First-principles data

[HISS+SOC] ordered In₀.₅Ga₀.₂₅Al₀.₂₅As in I4̄: calculated band gap = 1.5 eV
[hybrid DFT (HSE06)] Zr₂TiAu in P4/mmm, (100) in-plane biaxial strain of +0.8% (remark: without LO-TO splitting): highest optical phonon frequency at Γ = 237 cm⁻¹
[DFT (r2SCAN)] γ-MgAgSb: cell volume per atom = 23 A^3/atom [experiment: MgAgSb (I-4c2): volume = 22.27 Å³/atom (diffraction)]
[DFT (LDA)] BaPdInAl in R3m: cell volume per atom = 25 A^3/atom